With DFT (PBEsol), we obtain for SbBN2 [R3m] (under biaxial strain of -2.4% in the (0001) plane, other dimensions fixed) a N(E) within ~0.2 eV of EF of 0.211 states/eV per atom, a ⟨vF⟩ of 5.218 10⁵ m/s and a mean in-plane normal stress in the tension-positive convention of -14.23 GPa.
With DFT (PBEsol), we obtain for VIrSi [F-43m] an E_form of -0.61 eV/atom.
Calculations on Mn3GaN [Pm-3m] with PET-OMat-S (machine-learned potential) yield a longitudinal wave speed cL in a polycrystal of 5.688 km s⁻¹, a vt (polycrystal) of 3.055 km s⁻¹ and a Debye temperature derived from elastic moduli of 459.7 K.
Calculations on rock-salt AgBr [Fm-3m] with HSE06 hybrid DFT yield a calculated band gap of 1.85 eV. In experiments on AgBr (Fm-3m), the band gap is 2.8 eV.
Calculations on Ga2AlAsSb2 [Imm2] ((001) in-plane biaxial strain of -1%) with MS2 yield a strain-induced change in total energy of 1.725 meV/atom and a mean in-plane normal stress in the tension-positive convention of -1.146 GPa.
Calculations on Ge3N4 [I-43d] with DFT (PBE) yield an energy relative to the P63/m phase of 56.65 meV/atom.
With PW91, we obtain for GeZrN2 [P-6m2] an E_form of -0.57 eV/atom.
Calculations on Na2CuP [Cmcm] with GLLB-SC yield a calculated band gap of 1.94 eV.
Calculations on Zn4Bi3Sb [P-6m2] with MACE-MPA-0 (machine-learned potential) yield a c44 of 14.28 GPa, a Poisson's ratio from the Hill-averaged bulk and shear moduli of 0.416, a longitudinal wave speed cL in a polycrystal of 2.697 km s⁻¹, a vt (polycrystal) of 1.021 km s⁻¹ and a Debye temperature derived from elastic moduli of 118.4 K.
With r2SCAN meta-GGA, we obtain for SC16 AlAs a Poisson's ratio from the Hill-averaged bulk and shear moduli of 0.224, a Vickers hardness (empirical model) of 7.537 GPa, a longitudinal wave speed cL in a polycrystal of 5.920 km s⁻¹, a vt (polycrystal) of 3.531 km s⁻¹ and a Debye temperature derived from elastic moduli of 420.9 K. In the lab, AlAs (F-43m) shows a Knoop hardness of 5 GPa and a longitudinal speed of sound of 5.7 km/s (approximate, derived from GaAs/AlAs superlattice line frequencies with elastic model, along growth axis, Raman folded acoustic phonons). In the lab, AlAs (cubic, F-43m) shows a Debye temperature of 417 K (300 K). In the lab, AlAs (zincblende, F-43m) shows a Poisson's ratio of 0.3.
Calculations on HfVO4 [P-4m2] with r2SCAN meta-GGA yield a largest on-site spin moment of 1.093 μB.
Calculations on PtPdSi [F-43m] (uniaxial strain ε = +3% along [001]) with DFT (PBE) (remark: doubtful: differences from other cells or methods may come from unequal k-meshes, smearings or other settings) yield a lowest ω_opt(Γ) (< 0 if imaginary) of 149.1 cm-1.